DFT results

With HSE06+D3, we obtain for BI3 (P6_3/m) (under 6 GPa) a lattice constant a of 6.429 Å, a lattice constant c of 6.375 Å, a density of 5.698 g/cm³, a mean distance to the nearest neighbour of 2.086 Å, a shortest distance from I to its first shell of neighbours of 2.086 Å and a longest distance from I to its first shell of neighbours of 2.086 Å. Measurements on BI3 (P63/m) at ambient pressure find a = 6.991, c = 7.364 Å (diffraction) and a density of 3.96 g/cm³ (298 K).